When beta-cristobalite SiO₂ (No. 122) is calculated with non-SCC DFTB (tight binding) (remark: without LO-TO splitting), the highest phonon wavenumber at q = 0 (without LO–TO splitting) is 1172 cm^-1. Experiment gives SiO2 (P42/mnm) a highest zone-centre phonon of 966.2 cm⁻¹ (Raman).
When ScSi₂ (No. 63) (at the lattice parameters of ScGe₂) is calculated with r2SCAN (remark: without LO-TO splitting), the highest phonon wavenumber at q = 0 (without LO–TO splitting) is 410 cm^-1.